LaEuPo<sub>2</sub> (P4/mmm) (+2.25% shear deformation between [001] and [100]) was studied in HSEsol, where its D(E) averaged from about 0.2 eV below to about 0.2 eV above E<sub>F</sub> equals 0.324 states/eV per atom, its degree of spin polarisation around E<sub>F</sub> equals 3.32 %, its maximum spin magnetic moment on a single atom equals 6.988 μ_B, its energy difference ΔE with respect to the unstrained lattice equals 0.775 meV per atom and its τ<sub>shear</sub> equals 0.305 GPa.

As measured, unstrained NbIr3 (Pm-3m) has a volume of 14.75 Å³/atom (diffraction). Within DFT-LDA, L12 NbIr<sub>3</sub> (+1% uniaxial deformation along [110]) is found to have a V/N of 14.5 A^3/atom.

Hf4SnS6Se4 (P3m1) was studied in BEEF-vdW, where its V/N equals 25.8 A^3/atom.

InGa<sub>2</sub>B<sub>2</sub>P<sub>5</sub> (R3m) was studied in HSE06 hybrid DFT, where its computed direct band gap equals 0.861 eV and its harmonic mean of the directional hole effective masses equals 0.337 m₀.

Al<sub>2</sub>Ga<sub>2</sub>SiO<sub>8</sub> (C2/m) was studied in r2SCAN meta-GGA, where its V/N equals 9.9 A^3/atom.

Within DFT (PBEsol), hexagonal tricobalt nitride (+0.75% uniaxial deformation along [0001]) is found to have a V/N of 9.2 A^3/atom.

Within r2SCAN meta-GGA, NaMg2AlTe4 (I-42m) (at 1.5 GPa) (remark: doubtful: it relaxed to a cell whose proportions differ from the given one's by over 8%) is found to have a V/N of 32.5 A^3/atom.

Within HSE06 hybrid DFT, Ca<sub>2</sub>NiPtGa (Imm2) (pressure: 3 GPa) is found to have a V/N of 19.7 A^3/atom.

CaN<sub>2</sub>Cl<sub>2</sub> (C2/m) (biaxial ε<sub>∥</sub> = +2.4%, (001) plane) was studied in G0W0+BSE (remark: doubtful: the result may have an error that comes from the set-up or the analysis), where its lowest direct exciton binding energy equals 3.759 eV.

Within AM05, Ba<sub>3</sub>Sc<sub>4</sub>O<sub>9</sub> (R-3) (remark: doubtful: it includes the strain energy of another functional's geometry) is found to have a formation energy from the elements of -3.38 eV per atom.

YScCu<sub>2</sub>Ga<sub>2</sub> (P-3m1) was studied in vdW-DF3-opt1, where its formation energy from the elements equals -0.57 eV per atom.

Zn3Al2S5Se (R3) was studied in EV93, where its CBM effective mass equals 0.26 m₀.

Within DFT (PBEsol), Ba<sub>2</sub>IrCu (R3m) (pressure: 2 GPa) (remark: doubtful) is found to have an average Fermi velocity of 2.752 10⁵ m/s.

Within SCAN+rVV10, CaScTiPt<sub>2</sub> (I-4m2) is found to have a D(E) averaged from about 0.2 eV below to about 0.2 eV above E<sub>F</sub> of 0.790 states/eV per atom.

B2 NiMn (+4.5% uniaxial deformation along [111]) was studied in MACE-MPA-0 (machine-learned potential), where its lowest Γ-point phonon frequency excluding acoustic modes (imaginary reported as negative) equals 184.3 1/cm.

Within r2SCAN meta-GGA, cuprous oxide (Cu<sub>2</sub>O) (Pn-3m) (+1.5% shear deformation between [110] and [001]) is found to have an energy difference ΔE with respect to the unstrained lattice of 0.059 meV per atom and a τ<sub>shear</sub> of 0.098 GPa.

Experimentally, unstrained GaN (wurtzite, P63mc) has a band gap of 3.51 eV (2 K). Within WC, wurtzite gallium nitride (P6<sub>3</sub>mc) (-1.2% uniaxial deformation along [1-100]) is found to have a computed direct band gap of 1.878 eV.

LaPtSn (P-6m2) was studied in HSEsol, where its D(E) averaged from about 0.4 eV below to about 0.4 eV above E<sub>F</sub> equals 0.374 states/eV per atom and its frequency of the highest optical mode at Γ in the computed cell equals 192.9 1/cm.

ZrRhAs (F-43m) was studied in DFT-LDA, where its CBM effective mass equals 0.31 m₀.

RhO<sub>2</sub>F<sub>6</sub> (P-1) (pressure: 4 GPa) was studied in rVV10, where its maximum spin magnetic moment on a single atom equals 1.125 μ_B.

Within PET-OMat-S+D3(BJ) (machine-learned potential), InGa<sub>3</sub>Te<sub>3</sub>Se (P3m1) is found to have a lowest Γ-point phonon frequency excluding acoustic modes (imaginary reported as negative) of 19.46 1/cm.

Ag2ZnSnS4 (I-4) was studied in PBEsol+D3(BJ), where its lowest Γ-point phonon frequency excluding acoustic modes (imaginary reported as negative) equals 13.51 1/cm.

CaNi3Zn2 (P6/mmm) was studied in PET-OMat-S (machine-learned potential), where its lowest Γ-point phonon frequency excluding acoustic modes (imaginary reported as negative) equals 58.67 1/cm.

Hf<sub>3</sub>Zr<sub>3</sub>As<sub>3</sub>P<sub>2</sub>N (Cm) was studied in DFT (PBEsol), where its formation energy from the elements equals -1.32 eV per atom.